Calculated properties

C16 Zr2Ni | PET-OMat-S (machine-learned potential) | ΔEf: -0.33 eV/atom; vs experiment: formation enthalpy = -112 kJ/mol, or -0.386 eV/atom (powder, calorimetry)
ordered Cd0.5Zn0.5S0.75Se0.25 (R3m), ε_[0001] = +1.5%, uniaxial | r2SCAN | average volume per atom: 23.3 Å^3/atom
Mg6S5Se (P3m1), +1% biaxial strain in the (10-10) plane | LDA | hole conductivity effective mass (directional harmonic mean): 0.629 m_0
Nb3MoS7Se (P3m1), (0001)-plane biaxial strain: +1% | PBE+D3(BJ) | cell parameter a: 3.314 Å | c: 23.89 Å | mass density: 4.956 g/cm^3 | average nearest-neighbor distance: 2.466 Å | minimum distance from Se to its nearest neighbors: 2.548 Å | longest Se–neighbour distance in the first coordination sphere: 2.548 Å
4H-germanium carbide (P63mc) | PET-MAD-S 1.6 (machine-learned potential) | average volume per atom: 11.9 Å^3/atom
ordered Ge0.75Si0.25 (R3m), (11-20)-plane biaxial strain: -2.4% | GFN1-xTB (tight binding) (remark: without LO-TO splitting) | maximum zone-center phonon frequency (no LO-TO splitting): 345 1/cm
AlB3N4 (Imm2), pressurized to 3 GPa | HSE03 | computed energy gap: 3.61 eV
Na4CuTl3 (P-4m2) | PET-OMAD-S (machine-learned potential) | ΔEf: -0.01 eV/atom
β-quartz silica | r2SCAN | cell parameter a: 5.062 Å | c: 5.545 Å | mass density: 2.433 g/cm^3 | average nearest-neighbor distance: 1.609 Å; vs experiment: a = 5.02, c = 5.48 Å (high-quartz, high-temperature form), density = 2.53 g/cm³ (β-quartz)
LaNiAl2 (Cmmm), (001)-plane biaxial strain: -0.75% | PBEsol | longest Ni–neighbour distance in the first coordination sphere: 2.492 Å | (001) out-of-plane strain: 0.521 %
Co2PdNi2 (R-3m) | r2SCAN | average volume per atom: 11.7 Å^3/atom
WTi3O8 (Cmmm) | PBE | electronic density of states near the Fermi level (within about 0.4 eV): 0.492 states/eV per atom
gallium telluride, nanosheet | LDA | E_vac − E_VBM: 5.45 eV
WNb (Pm-3m), at 4 GPa | PBE | electronic density of states near the Fermi level (within about 0.2 eV): 0.593 states/eV per atom | mean Fermi velocity ⟨vF⟩: 8.095 10⁵ m/s
ZrSiC2 (P3m1), (0001)-plane biaxial strain: +1% | MACE-MPA-0 (machine-learned potential) | elastic strain energy: 2.125 meV atom⁻¹ | mean in-plane stress (negative in compression): 2.457 GPa
Pd3Ir3GeSi2 (P-6) | rSCAN | average volume per atom: 14.5 Å^3/atom